First-principles data

| formula | symmetry | system | theory | result | measured |
|---|---|---|---|---|---|
| SrPbGeSe4 | Ama2 | +1.2% shear strain between [100] and [010] | HSE06 | theoretical direct band gap 2.350 eV; median photon energy of the optical transitions 5.224 eV | - |
| cubic potassium tantalum oxide | Pm-3m, #221 | under +1.5% shear between [110] and [001] | HSE06 | theoretical direct band gap 4.103 eV; strain energy 0.989 meV atom⁻¹; shear stress 1.651 GPa | unstrained KTaO3 (Pm-3m): smallest direct gap 4.35 eV (single crystal, spectroscopic ellipsometry) |